Computed values

## Mo2SSeTe2 (R3m), -2.4% biaxial strain in the (0001) plane
r²SCAN+rVV10 results
remark: without LO-TO splitting
highest zone-center phonon: 423 cm-1

## ScIn2AlN4 (#160)
PBEsol results
remark: without LO-TO splitting
highest zone-center phonon: 649 cm-1

## BeMg4S3Te2 (#160)
r²SCAN results
remark: without LO-TO splitting
highest zone-center phonon: 516 cm-1

## ZrSnPtS6 (#156), [1-100]–[0001] shear strain: +1.5%
HSE06+D3(BJ) results
remark: without LO-TO splitting
highest zone-center phonon: 384 cm-1

## Ga3NPSb (#156), pressure: 2 GPa
HSE06 results
remark: without LO-TO splitting
highest zone-center phonon: 597 cm-1

## Mo3Si4C7 (#160)
SevenNet-0 (machine-learned potential) results
remark: without LO-TO splitting
highest zone-center phonon: 870 cm-1

## Ni6Zn2N (P4/mmm)
SevenNet-0 (machine-learned potential) results
remark: without LO-TO splitting
highest zone-center phonon: 553 cm-1

## SnZn4Se5 (#119)
HSE06 results
remark: without LO-TO splitting
highest zone-center phonon: 231 cm-1

## VPd (#51), under uniaxial strain of +1.5% in the [100] direction, other dimensions fixed
MACE-MPA-0 (machine-learned potential) results
remark: without LO-TO splitting
highest zone-center phonon: 182 cm-1

## HfMo3C2N2 (P3m1)
PBEsol results
remark: without LO-TO splitting
highest zone-center phonon: 695 cm-1

## Hf3TiRh4As4 (#215)
PBEsol results
remark: without LO-TO splitting
highest zone-center phonon: 259 cm-1

## HfTiVN3 (#156)
HISS results
remark: without LO-TO splitting
highest zone-center phonon: 667 cm-1

## As4Se3 (R-3m), at 4.5 GPa
r²SCAN+D3(BJ) results
remark: without LO-TO splitting
highest zone-center phonon: 281 cm-1

## CaHgI2 (#166), (11-20) in-plane biaxial strain of +3%
PBEsol results
remark: without LO-TO splitting
highest zone-center phonon: 211 cm-1

## Mg3CdS4 (#215), -2.25% uniaxial strain parallel to [001]
PBEsol results
remark: without LO-TO splitting
highest zone-center phonon: 344 cm-1

## InAl2P2Sb (#8)
PBEsol results
remark: without LO-TO splitting
highest zone-center phonon: 432 cm-1

## Cu2SnBr6 (#148), pressure: 8 GPa
PET-MAD-S 1.6+D3(BJ) (machine-learned potential) results
remark: without LO-TO splitting
highest zone-center phonon: 233 cm-1

## Ti4Zn3Hg (I4/mmm)
HSE06 results
remark: without LO-TO splitting
highest zone-center phonon: 264 cm-1

## Ti2FeB6 (R-3m)
PBEsol results
remark: without LO-TO splitting
highest zone-center phonon: 940 cm-1

## indium tantalate (#12), +0.75% uniaxial strain parallel to [010]
r²SCAN results
remark: without LO-TO splitting
highest zone-center phonon: 912 cm-1
measured: unstrained InTaO4 (P2/c): highest zone-centre phonon 829 cm⁻¹ (powder, Raman scattering)

## HfNb3Si2C6 (#156), at the lattice parameters of HfTi3Si2C6
r²SCAN results
remark: without LO-TO splitting
highest zone-center phonon: 773 cm-1

## In3Ga2As4Sb (R3m)
MACE-MPA-0 (machine-learned potential) results
remark: without LO-TO splitting
highest zone-center phonon: 236 cm-1

## rutile hafnium dioxide (#136), pressure: 2.5 GPa
r²SCAN results
remark: without LO-TO splitting
highest zone-center phonon: 814 cm-1
measured: HfO2 (monoclinic, P21/c) at ambient pressure: highest zone-centre phonon 774 cm⁻¹ (highest Raman-active mode, Raman spectroscopy)

## CsAgCdO2 (#12)
CAM-B3LYP results
remark: without LO-TO splitting
highest zone-center phonon: 539 cm-1